Calculated properties

According to rVV10, 1T-silicon ditelluride has a mean atomic volume of 28.7 Å³ per atom. At the DFT-r2SCAN level, hexagonal N3TaVZr (No. 174) shows a density of states within about 0.2 eV of the Fermi energy of 0.355 states/eV per atom, a ħω_p (directional average) of 3.194 eV, a basal-plane Drude plasma energy ħω_p of 2.922 eV, an intraband plasma frequency ωp (E ∥ c) of 3.678 eV, a bulk resistivity × MFP, directional mean of 19.56 10⁻¹⁶ Ω m² and a ρ0λ within the basal plane of 25.17 10⁻¹⁶ Ω m². At the DFT-PBEsol level, monoclinic BLuS3 (No. 12) shows a mean atomic volume of 16.9 Å³ per atom. Experimentally, Ga3P2Sb (alloy, F-43m) has a band gap of 1.7 eV (film, spectroscopic ellipsometry). According to DFT-HSE06, orthorhombic Ga3P2Sb (No. 44) has a computed minimum direct energy gap of 1.559 eV.